- wurtzite-stannite copper cadmium germanium sulfide: PBE0 computed minimum direct energy gap 2.39 eV [expt.: band gap 2.05 eV (orthorhombic wurtzite-like, quoted from earlier experiment)]
- beryllium telluride (space group No. 216): revPBE static εr 9
- Na2In2SiS6 (space group No. 9), using the r²SCAN-relaxed structure: HSE06 with spin-orbit coupling computed band gap 3.5 eV [expt.: band gap 3.27 eV (monoclinic)]
- PrNi5 (space group No. 191): MS2 V/N 14 Å³/atom [expt.: volume 14.12 Å³/atom (diffraction)]